First-principles data

Calculations on GaKTe₂ [I-42d] with PBEsol yield a cell volume per atom of 35 Å³/atom.
With r2SCAN, we obtain for InCd₂AuSe₄ [Cm] a cell volume per atom of 28 Å³/atom.
Calculations on InScY₂N₄ [C2] with PET-OMat-S (machine-learned potential) yield a cell volume per atom of 14 Å³/atom.
With SCAN, we obtain for ZrHfCN [P4mm] a cell volume per atom of 12 Å³/atom.
With PBEsol, we obtain for RuScSr₂O₆ [Fm-3m] (remark: not the ground state) a cell volume per atom of 13 Å³/atom.
Calculations on SnHfZrSe₆ [P3m1] with r²SCAN+rVV10 yield a cell volume per atom of 26 Å³/atom.
With PET-OMat-S (machine-learned potential), we obtain for GaIn₄AsSb₄ [Imm2] a cell volume per atom of 34 Å³/atom.
With EAM (force field), we obtain for Mo₂Ta [Fd-3m] a cell volume per atom of 17 Å³/atom.
Calculations on V3Cr3Ge2 [R32] (+1.6% biaxial strain in the (0001) plane) with r2SCAN yield a cell volume per atom of 13 Å³/atom.
In experiments on WO2 (P21/c) at ambient pressure, the volume is 11.09 Å³/atom (diffraction). Calculations on rutile-type tungsten dioxide (under an applied pressure of 4.5 GPa) with SCAN yield a cell volume per atom of 11 Å³/atom.
Calculations on CdZnHgBeS₄ [Cm] with PBEsol yield a cell volume per atom of 20 Å³/atom.
With PET-OMat-S (machine-learned potential), we obtain for Ni₃Co₃FeMn [P4mm] (under biaxial strain of +3.6% in the (001) plane) a cell volume per atom of 11 Å³/atom.